Calculated properties

Formula	Space group	System	lab value	Method	Remark	Atomic volume [Å^3/atom]
Cl$_{3}$Li$_{2}$	R$\bar{3}$c	-	-	DFT (LDA)	-	17.1
BiLaO$_{3}$	R3c	-	-	DFT-PBEsol	-	16.6
Zn4S2SeTe	P3m1	P3m1 order with 30% unlike pairs	-	DFT-PBE	-	23.3
NbO$_{2}$ (niobium dioxide)	C2/m	+0.75% equibiaxial strain in (001)	unstrained NbO2 (I41/a): volume 11.72 Å³/atom (diffraction)	WC	-	13.5
ordered Hf$_{0.25}$Ti$_{0.75}$Si	Pmc2$_{1}$	-	-	PET-OMat-S (machine-learned potential)	-	15.6
WO3	Pm-3m	+3% biaxial strain in the (001) plane	unstrained WO3 (P21/c): volume 13.22 Å³/atom (diffraction)	PET-OMat-S (machine-learned potential)	-	15.2
PtNi5	Cmmm	spins alternating (100) planes	-	DFT-PBE	doubtful: the run may have ended in a false, metastable or unconverged electronic or spin state	11.7
IrPt	R$\bar{3}$m	-	-	DFT-PBEsol	-	14.5